Calculated properties

Sb₂Se₃ (#62), 2D sheet, number of layers: 1 by HSE06@PBE -> calculated smallest direct gap 1.386 eV; vs observed: bulk Sb2Se3 (orthorhombic, Pnma): smallest direct gap 1.17 eV (298 K)
HfSiC2 (P3m1), (11-20) surface, 6.7 Å film by HSE06@PBE -> E_vac − E_CBM 2.17 eV
Ge₅N₈Si (#6), oxygen atom occupying a nitrogen lattice site (O_{N}) (site 5 of 8), 1/16 substitution by PBE -> cell parameter a 8.058 Å, cell length b 3.092 Å, c lattice constant 8.096 Å, doped-site bond distance d_avg, averaged over the 3 nearest neighbours 1.924 Å, volume change per atom 1.810 %
BiSe₂Tl (#166) by PBE -> calculated electronic band gap 0.25 eV
Heusler AlRu₂Ti, (110)-oriented surface, film thickness 6.4 Å by PBEsol -> electronic density of states near the Fermi level (within about 0.2 eV) 0.661 states/eV per atom
O₂Ti(B) (#12), (001)-oriented surface, film thickness 12.5 Å by PBE -> E_vac − E_CBM 4.37 eV; vs observed: TiO2 (phase not stated): electron affinity 4.1 eV (from conduction band minimum versus vacuum)
Al₃NiRu (#107), (110)-oriented surface, film thickness 4.4 Å by PBE -> electronic density of states near the Fermi level (within about 0.2 eV) 0.560 states/eV per atom
orthorhombic MgN₂Si, (010)-oriented surface, film thickness 16.2 Å by PBE -> E_vac − E_CBM 2.48 eV
Si₃Sn (#156), (11-20)-oriented surface, 4.0 Å layer with hydrogen surface passivation by LAK -> ionization energy 5.71 eV
ilmenite-type MnNiO₃ (#148), magnesium atom occupying a manganese lattice site (Mg_{Mn}), 12.5% Mg doping by PBE (remark: not the ground state) -> cell parameter a 4.966 Å, c lattice constant 13.55 Å, doped-site bond distance d_avg, averaged over the 6 nearest neighbours 2.066 Å, volume change per atom -0.510 %
CaO, (001) film, about 14 Å thick by PBEsol -> E_vac − E_CBM 1.05 eV
δ-HfN, (001)-oriented surface, film thickness 4.5 Å by PBE -> vacuum work function 2.68 eV; vs observed: HfN (Fm-3m): work function 3.7 eV
InKS₂ (#166), (11-20)-oriented surface, film thickness 5.9 Å by PBEsol -> calculated electronic band gap 1.60 eV
B2 TiZn (#221), hafnium atom occupying a titanium lattice site (Hf_{Ti}), 1/16 substitution by PBE -> cell parameter a 3.156 Å, doped-site bond distance d_avg, averaged over the 8 nearest neighbours 2.783 Å, volume change per atom 1.040 %
WMo3Te8 (P-6m2), neutral Mo vacancy (site 2 of 2), 36-atom cell by rev-vdW-DF2 (remark: doubtful) -> net spin magnetization integrated over the cell 0.485 μ_B, largest atomic spin magnetic moment 0.107 μ_B
Ta2O5 (C2/m), (001) surface, 3.4 Å film by HSE06@PBE -> calculated smallest direct gap 2.871 eV; vs observed: bulk Ta2O5 (Amm2): band gap 4.0 eV (powder, diffuse reflectance)
tiemannite (HgSe), (110)-oriented surface, film thickness 8.9 Å by PBE+D3(BJ) (remark: doubtful: it includes the strain energy of another functional's geometry) -> surface energy σ 0.29 J m-2
Co₃PdSi₄ (#146), neutral palladium-on-silicon antisite (Pd_{Si}) (next to 6 Co, 1 Pd and 6 Si), supercell size: 32 atoms, reference: pure elements by optB88-vdW (remark: doubtful: it includes the strain energy of another functional's geometry) -> formation enthalpy 0.53 eV
HfTa2Ge2Si4 (C222) by PBEsol -> lowest Γ-point phonon frequency excluding acoustic modes (imaginary reported as negative) 85.80 cm^-1
CdMg₂O₂STeZn (#6) by BLYP -> calculated electronic band gap 0.00 eV
Pb₄SeSnTe₄ (#44), (100)-oriented surface, film thickness 9.1 Å by revPBE -> ionization energy 4.26 eV
B₂NbW (#38), (010)-oriented surface, film thickness 6.4 Å by LDA -> surface energy σ 4.28 J m-2
Al₅As₄P (#160), (11-20)-oriented surface, film thickness 8.0 Å by PBE -> ionization energy 5.42 eV
monoclinic HfO₂ (#14), (010)-oriented surface, film thickness 5.2 Å by PBEsol -> nearest-neighbor distance averaged over all atoms 1.963 Å, distance between the top and bottom atomic planes of the slab 4.113 Å, minimum interatomic distance 1.913 Å
MoTe₄W, 2D sheet by r2SCAN -> E_vac − E_CBM 3.84 eV
Nb₂Ta₃ (#12), hafnium atom occupying a tantalum lattice site (Hf_{Ta}) (site 2 of 2), 1/15 substitution by PET-OMat-S (machine-learned potential) -> substitution energy 0.30 eV
ZnAs (Pbca), (001) surface, 11.5 Å film by PBE -> ionization energy 4.69 eV
InN₅Sc₄ (#12), (100)-oriented surface, film thickness 9.2 Å by r2SCAN+D3(BJ) -> surface energy σ 3.82 J m-2
4H-Ge, neutral lattice vacancy (Va_{Ge}) (site 1 of 2), supercell size: 32 atoms, reference: pure elements by PBE -> formation enthalpy 2.14 eV
CGeSiSn (#8) by SevenNet-0 (machine-learned potential) -> volume 18.4 Å³ per atom
Al₂CuMn (#123), (110)-oriented surface, film thickness 8.0 Å by WC -> calculated electronic band gap 0.00 eV
NiSi2 (Fm-3m), (110) surface, 11.5 Å film by PBEsol -> nearest-neighbor distance averaged over all atoms 2.297 Å, distance between the top and bottom atomic planes of the slab 9.549 Å, minimum interatomic distance 2.257 Å